{"formula": "Pt1 V1", "sg": "P4/mmm", "xc": "HSE12s+SOC", "volume per atom [Å^3/atom]": 14, "experiment": "volume 14.08 Å³/atom (diffraction)"}
{"formula": "Rb4 S4 Se1 Te1", "sg": "Cm", "xc": "SevenNet-l3i5 (machine-learned potential)", "volume per atom [Å^3/atom]": 34}
{"formula": "Sc2MnCo2Sn", "sg": "P-3m1", "xc": "PBEsol", "volume per atom [Å^3/atom]": 15}
{"formula": "Cd1 Na1 Te2 Tl1", "sg": "C2/m", "xc": "optB88-vdW", "direction-averaged hole mass mh (harmonic mean) [mₑ]": 0.624}
{"formula": "Ge2 Pd2 Y1", "sg": "I4/mmm", "case": "+1% uniaxial strain along [100], other dimensions held", "xc": "r²SCAN", "remark": "without LO-TO splitting", "highest-frequency Γ mode without LO–TO splitting [cm^-1]": 255}
{"formula": "La1 Sr4 Zn1", "sg": "P4/mmm", "xc": "WC", "volume per atom [Å^3/atom]": 38}
{"formula": "Ni3 O5 Se1", "sg": "R3", "xc": "rVV10", "remark": "doubtful: the cells may be in different spin or electronic states, so their differences needn't come from the stated change", "theoretical band gap [eV]": 0.0}
{"formula": "Mo1 V3", "sg": "Immm", "xc": "PET-OMAD-S (machine-learned potential)", "frequency of the lowest Γ-point optical mode (negative values denote imaginary frequencies) [cm^-1]": 189.0}
{"formula": "Ir1 Sr1 Zn2", "sg": "R3m", "case": "-1.5% biaxial strain in the (0001) plane", "xc": "SevenNet-l3i5 (machine-learned potential)", "volume per atom [Å^3/atom]": 22}
{"formula": "Ga1 Zr1", "sg": "P4/mmm", "xc": "HSE06", "remark": "doubtful: it includes the strain energy of another functional's geometry", "E_f [eV per atom]": -0.6}
{"formula": "B4 Pd7 Pt1", "sg": "Cm", "xc": "PBEsol", "theoretical band gap [eV]": 0.0}
{"formula": "N4 Nb1 O4 Ta3", "sg": "P1", "xc": "WC", "E_f [eV per atom]": -2.2}
{"formula": "blue gold (AuIn2)", "xc": "PBEsol", "volume per atom [Å^3/atom]": 23, "experiment": "volume 22.91 Å³/atom (diffraction)"}
{"formula": "Na4AuIBrCl", "sg": "P2/m", "xc": "r2SCAN+D4", "mean electronic dielectric constant ε∞": 3.486, "orientationally averaged refractive index in the long-wavelength limit": 1.867}
{"formula": "Ca1 In1 Zn2", "sg": "P4/mmm", "xc": "PET-OMAD-S (machine-learned potential)", "volume per atom [Å^3/atom]": 21}
{"formula": "YTaSb", "sg": "P4/nmm", "xc": "r2SCAN+SOC", "volume per atom [Å^3/atom]": 23}